First-principles data

r²SCAN run on MnRhH2 (P4/mmm) finished: maximum on-site magnetic moment = 3.36 Bohr magnetons, spontaneous magnetization = 0.00 T, magnitude of the spin polarization at the Fermi level = 0.0 %, energy change from FM to the most stable non-FM ordering = -219 meV per magnetic atom
r²SCAN run on LiNaCO₃ (P6̄) finished: volume per atom = 10.7 Å³ per atom; vs measured: LiNaCO3 (P1): volume 10.78 Å³/atom (295 K, diffraction)